La1 N4 Y3 in Pmn2_1, neutral nitrogen vacancy, under nitrogen-rich conditions by DFT-r2SCAN → energy of formation 3.71 eV
Hf1 N5 Ta2 (023) surface in Cmcm by DFT-r2SCAN → surface energy γ 0.35 J/m2
Bi4 O7 in P-1 by DFT-r2SCAN → calculated density 9.15 g/cc, formation energy with respect to competing phases -13 meV per atom, atomisation energy per atom 3.83 eV/atom
As2 Mg2 S1 Sr2 in R-3m by DFT-HSE06 → calculated band-gap energy 2.09 eV
Pd1 S1 Sn1 in Pca2_1 by DFT-HSE06 → calculated E_g (direct) 0.62 eV, calculated band gap with SOC 0.33 eV
Hf1 O2 in R-3 by DFT-r2SCAN → cell volume per atom 12.4 Å3/atom [lab value: Hf1 O2 (P21/c): volume = 11.53 Å³/atom (diffraction)]
As2 Ca1 Si1 in I-42d by HSEsol → calculated E_g (direct) 1.98 eV, calculated band gap with SOC 1.45 eV, calculated density 3.85 g/cc, formation energy with respect to competing phases 72 meV per atom
Al3 B16 Hf11 in P-6m2 by DFT-r2SCAN → cell volume per atom 11.9 Å3/atom